Computed values

| compound | symmetry | case | method | result | observed |
|---|---|---|---|---|---|
| WSeTe | - | isolated sheet | GGA-PBEsol | unit-cell parameter a 3.381 Å; mean nearest-neighbour distance 2.591 Å; vertical height h between the lowest and highest atoms 3.487 Å | - |
| YIn₂BN₄ | #8 | pressurized to 6 GPa | GGA-PBEsol | unit-cell parameter a 11.73 Å; cell length b 3.184 Å; lattice constant c 4.994 Å; ρ_calc 6.866 g/cm^3; mean nearest-neighbour distance 1.881 Å; average In-site bond length (first coordination sphere) 2.183 Å | - |
| MoReSe4 | - | sheet | GGA-PBE | unit-cell parameter a 3.247 Å; cell length b 5.783 Å; mean nearest-neighbour distance 2.523 Å; vertical height h between the lowest and highest atoms 3.577 Å | - |
| V₁₀BSi₆ | #162 | - | GGA-PBE | unit-cell parameter a 7.148 Å; lattice constant c 4.858 Å | - |
| La₂YAl₃O₉ (lanthanum yttrium aluminum oxide) | #65 | pressurized to 6 GPa | GGA-PBEsol | unit-cell parameter a 5.246 Å; cell length b 15.72 Å; lattice constant c 3.706 Å; ρ_calc 6.429 g/cm^3; mean nearest-neighbour distance 1.999 Å; minimum first-shell coordination distance d_min of Y 2.562 Å | - |
| InAlN₂ (indium aluminum nitride) | #156 | - | GGA-PBEsol | unit-cell parameter a 3.318 Å; lattice constant c 16.25 Å; ρ_calc 5.459 g/cm^3; mean nearest-neighbour distance 1.978 Å; minimum first-shell coordination distance d_min of Al 1.874 Å; maximum first-shell bond length around aluminum 1.989 Å | - |
| WO₃ (tungsten oxide) | #129 | (001) in-plane biaxial strain of -3% | GGA-PBEsol | unit-cell parameter a 5.178 Å; lattice constant c 4.047 Å; ρ_calc 7.097 g/cm^3; mean nearest-neighbour distance 1.807 Å; minimum first-shell coordination distance d_min of O 1.749 Å; maximum first-shell bond length around oxygen 1.865 Å | unstrained WO3 (P21/c): density 7.16 g/cm³ (crystalline, approximate); unstrained WO3 (α (tetragonal), P4/nmm): a = 5.25, c = 3.915 Å (phase stable 720 to 900 C) |
| NbP (niobium phosphide) | #109 | pressurized to 6 GPa | GGA-PBEsol | unit-cell parameter a 3.294 Å; lattice constant c 11.15 Å; ρ_calc 6.805 g/cm^3; mean nearest-neighbour distance 2.495 Å; minimum first-shell coordination distance d_min of P 2.495 Å; maximum first-shell bond length around phosphorus 2.501 Å | NbP (tetragonal, I41md) at ambient pressure: density 6.5 g/cm³ (298 K); NbP (β, I41md) at ambient pressure: a = 3.34, c = 11.408 Å |
| InGa₄AlN₆ (indium gallium aluminum nitride) | #156 | - | GGA-PBEsol | unit-cell parameter a 3.222 Å; lattice constant c 15.83 Å; ρ_calc 5.889 g/cm^3; mean nearest-neighbour distance 1.945 Å | - |
| YCo₆Ga₆ intermetallic | #71 | - | GGA-PBE | unit-cell parameter a 5.051 Å; cell length b 8.186 Å; lattice constant c 8.622 Å | - |
| BiNbBr₈ (bismuth niobium bromide) | #12 | (001) in-plane biaxial strain of -0.75% | PBE+D3(BJ) | unit-cell parameter a 11.99 Å; cell length b 7.979 Å; lattice constant c 8.843 Å; ρ_calc 4.908 g/cm^3; mean nearest-neighbour distance 2.604 Å; minimum first-shell coordination distance d_min of Bi 2.763 Å | - |
| YSc₃InN₅ (yttrium scandium indium nitride) | #8 | (010) in-plane biaxial strain of -1% | GGA-PBEsol | unit-cell parameter a 10.58 Å; cell length b 3.272 Å; lattice constant c 7.883 Å; ρ_calc 5.685 g/cm^3; mean nearest-neighbour distance 2.215 Å; minimum first-shell coordination distance d_min of N 2.165 Å | - |
| CaMg₂I₆ (calcium magnesium iodide) | - | isolated sheet | GGA-PBEsol | unit-cell parameter a 4.215 Å; cell length b 22.08 Å; mean nearest-neighbour distance 2.936 Å; vertical height h between the lowest and highest atoms 3.524 Å | - |
| Pt₂Si (platinum silicide) | #194 | - | GGA-PBEsol | unit-cell parameter a 4.083 Å; lattice constant c 6.070 Å; ρ_calc 15.85 g/cm^3; mean nearest-neighbour distance 2.506 Å; minimum first-shell coordination distance d_min of Pt 2.357 Å; maximum first-shell bond length around platinum 3.035 Å | Pt2Si (I4/mmm): density 16.268 g/cm³ (X-ray) |
| Cd₆HgTe₇ (cadmium mercury telluride) | #160 | - | GGA-PBE | unit-cell parameter a 4.693 Å; lattice constant c 80.38 Å; ρ_calc 5.746 g/cm^3; mean nearest-neighbour distance 2.871 Å; minimum first-shell coordination distance d_min of Te 2.870 Å; maximum first-shell bond length around tellurium 2.884 Å | - |
| MgZn3O4 | Pmm2 | -1% biaxial strain in the (001) plane | GGA-PBEsol | unit-cell parameter a 3.203 Å; cell length b 6.387 Å; lattice constant c 4.609 Å; ρ_calc 5.009 g/cm^3; mean nearest-neighbour distance 1.967 Å; minimum first-shell coordination distance d_min of O 1.957 Å | - |
| PdPtGeSi | #6 | - | GGA-PBE | unit-cell parameter a 5.714 Å; cell length b 3.623 Å; lattice constant c 6.187 Å; ρ_calc 10.43 g/cm^3; mean nearest-neighbour distance 2.467 Å; lattice angle β of the conventional cell 90.17 ° | - |
| Si2CGe | P3m1 | -1% biaxial strain in the (0001) plane | GGA-PBEsol | unit-cell parameter a 3.409 Å; lattice constant c 17.79 Å; ρ_calc 3.918 g/cm^3; mean nearest-neighbour distance 2.048 Å; minimum first-shell coordination distance d_min of Ge 2.266 Å; maximum first-shell bond length around germanium 2.388 Å | - |
| ilmenite-type MnSnO3 | R-3 | +1.5% biaxial strain in the (0001) plane | GGA-PBEsol | unit-cell parameter a 5.442 Å; lattice constant c 14.15 Å; ρ_calc 6.083 g/cm^3; mean nearest-neighbour distance 2.078 Å; minimum first-shell coordination distance d_min of Mn 2.103 Å; maximum first-shell bond length around manganese 2.321 Å | unstrained MnSnO3 (R-3): a = 5.359, c = 14.505 Å (diffraction) |
| Zr2AlN | P63/mmc | - | GGA-PBE | unit-cell parameter a 3.253 Å; lattice constant c 14.41 Å; ρ_calc 5.616 g/cm^3; mean nearest-neighbour distance 2.451 Å; minimum first-shell coordination distance d_min of N 2.270 Å; maximum first-shell bond length around nitrogen 2.270 Å | - |
| Fe₃Sn intermetallic | #194 | NM calculation | GGA-PBEsol | unit-cell parameter a 5.260 Å; lattice constant c 4.116 Å; ρ_calc 9.640 g/cm^3; mean nearest-neighbour distance 2.485 Å | Fe3Sn (Ni3Sn type (D0_19), P63/mmc): a = 5.458, c = 4.361 Å (X-ray diffraction) |
| HfWO5 | Pm | +3% biaxial strain in the (100) plane | GGA-PBEsol | unit-cell parameter a 3.841 Å; cell length b 3.909 Å; lattice constant c 6.758 Å; ρ_calc 7.410 g/cm^3; mean nearest-neighbour distance 1.916 Å; minimum first-shell coordination distance d_min of W 1.790 Å | - |
| Sr₃ZrHfTiO₉ | #38 | (100) in-plane biaxial strain of +0.75% | r²SCAN | unit-cell parameter a 4.047 Å; cell length b 5.776 Å; lattice constant c 17.38 Å; ρ_calc 5.923 g/cm^3; mean nearest-neighbour distance 2.138 Å; minimum first-shell coordination distance d_min of Ti 1.948 Å | - |
| InGa₃Se₄ (indium gallium selenide) | #156 | - | PBE+D3(BJ) | unit-cell parameter a 3.832 Å; lattice constant c 16.07 Å; ρ_calc 5.198 g/cm^3; mean nearest-neighbour distance 2.513 Å | - |
| In₂SeS | #164 | (0001) in-plane biaxial strain of -4.5% | PBE+D3(BJ) | unit-cell parameter a 3.778 Å; lattice constant c 16.92 Å; ρ_calc 5.409 g/cm^3; mean nearest-neighbour distance 2.560 Å; minimum first-shell coordination distance d_min of Se 2.609 Å; maximum first-shell bond length around selenium 2.609 Å | - |
| Ir₂Co₃ intermetallic | #71 | (001) in-plane biaxial strain of -1.5% | GGA-PBE | unit-cell parameter a 2.608 Å; cell length b 3.594 Å; lattice constant c 13.09 Å; ρ_calc 15.19 g/cm^3; mean nearest-neighbour distance 2.480 Å; minimum first-shell coordination distance d_min of Co 2.395 Å | - |
| In₄S₅Se | #5 | -0.5% [100] uniaxial strain | LDA | unit-cell parameter a 11.35 Å; cell length b 6.577 Å; lattice constant c 7.041 Å; ρ_calc 5.293 g/cm^3; mean nearest-neighbour distance 2.541 Å; minimum first-shell coordination distance d_min of In 2.520 Å | - |
| HfWO₄ (hafnium tungsten oxide) | #4 | (001) in-plane biaxial strain of +1.5% | GGA-PBE | unit-cell parameter a 5.154 Å; cell length b 5.117 Å; lattice constant c 5.248 Å; ρ_calc 10.47 g/cm^3; mean nearest-neighbour distance 2.073 Å; minimum first-shell coordination distance d_min of Hf 2.066 Å | - |
| ZrTaNb₂N₄ (zirconium tantalum niobium nitride) | #156 | - | r²SCAN | unit-cell parameter a 3.009 Å; lattice constant c 11.18 Å; ρ_calc 9.742 g/cm^3; mean nearest-neighbour distance 2.210 Å; minimum first-shell coordination distance d_min of N 2.183 Å; maximum first-shell bond length around nitrogen 2.282 Å | - |
| Mn₅CrO₈ (manganese chromium oxide) | #1 | - | PBE+U | unit-cell parameter a 5.923 Å; cell length b 5.952 Å; lattice constant c 6.184 Å | - |
| In₂CS | #166 | - | GGA-PBEsol | unit-cell parameter a 3.550 Å; lattice constant c 18.27 Å; ρ_calc 6.836 g/cm^3; mean nearest-neighbour distance 2.478 Å | - |
| CdZnTe₂ (cadmium zinc telluride) | #115 | - | GGA-PBE | unit-cell parameter a 4.509 Å; lattice constant c 6.444 Å; ρ_calc 5.488 g/cm^3; mean nearest-neighbour distance 2.736 Å; minimum first-shell coordination distance d_min of Cd 2.847 Å; maximum first-shell bond length around cadmium 2.847 Å | - |